* 3C-aluminium nitride: AM05 (remark: without LO-TO splitting) highest Γ-point phonon frequency 650 cm⁻¹; vs measured: AlN (F-43m): highest zone-centre phonon 646 cm⁻¹ (film, infrared spectroscopic ellipsometry)
* dolomite calcium magnesium dicarbonate (R-3, #148): PBE0 static relative permittivity 7.4; vs measured: static permittivity 8 (dolomite)
* chromic sulphate (Cr2(SO4)3) (R-3, #148): AM05 V/N 12.6 Å^3/atom; vs measured: volume 12.30 Å³/atom (diffraction)
* calcium metatantalate (CaTa2O6) (Pnma, #62): hybrid DFT (HSE06) lattice constant a 11.098 angstrom, length of lattice vector b 7.507 angstrom, length of lattice vector c 5.379 angstrom; vs measured: a = 11.068, b = 7.505, c = 5.378 Å (diffraction, on the paper's own axes)
* Fe3Al2Si3O12 (Ia-3d, #230): rev-vdW-DF2 V/N 9.6 Å^3/atom; vs measured: volume 9.57 Å³/atom (293 K, diffraction)
* C (Fd-3m): r²SCAN0 Γ-point TO mode frequency 1390 cm⁻¹, wavenumber of the LO mode at the zone centre 1390 cm⁻¹; vs measured: zone-centre TO phonon 1335 cm⁻¹ (diamond, infrared absorption), zone-centre LO phonon 1330 cm⁻¹ (diamond)
* Cu6Sn5 (C2/c): DFT (r2SCAN) lattice constant a 10.980 angstrom, length of lattice vector b 7.285 angstrom, length of lattice vector c 9.826 angstrom; vs measured: a = 11.022, b = 7.282, c = 9.827 Å (on the paper's own axes)
* half-Heusler TiNiSb: revPBE+D3 total magnetic moment per atom 0.00 μB/atom
* Tl2SnS3 (C2/m), on the r2SCAN+rVV10 structure: QSGW with the vertex computed minimum vertical gap between the valence and conduction bands 2.11 eV; vs measured: band gap 1.44 eV (monoclinic)
* AuGa2 (Fm-3m, #225): DFT (r2SCAN) lattice constant a 6.099 angstrom; vs measured: a = 6.08 Å (fluorite, 298 K)
* cotunnite-type calcium dihydride: BEEF-vdW, with its ensemble's spread E_form -0.58 eV/atom; vs measured: formation enthalpy -186.2 kJ/mol (298 K)
* L12 Mn3Ir (Pm-3m): r²SCAN+D3 Mn spin moment 3.69 Bohr magnetons; vs measured: ordered moment 2.6 μB (L12 (AuCu3 type), for Mn)
* anglesite (plumbous sulfate): DFT (LDA) E_form -1.76 eV/atom; vs measured: formation enthalpy -919.94 kJ/mol (anglesite, 298 K)
* Cs2AgF4 (Cmce, #64): DFT-PBEsol Ag spin moment 0.43 Bohr magnetons
* cubic lanthanum sesquioxide (Ia-3, #206): SCAN E_form -3.73 eV/atom; vs measured: La2O3 (A-type hexagonal, P-3m1): formation enthalpy -1793.7 kJ/mol, or -3.7181 eV/atom
* khatyrkite (copper dialuminide): LAK second-order elastic constant C33 218 GPa, second-order elastic constant C44 27.3 GPa, second-order elastic constant C66 44.2 GPa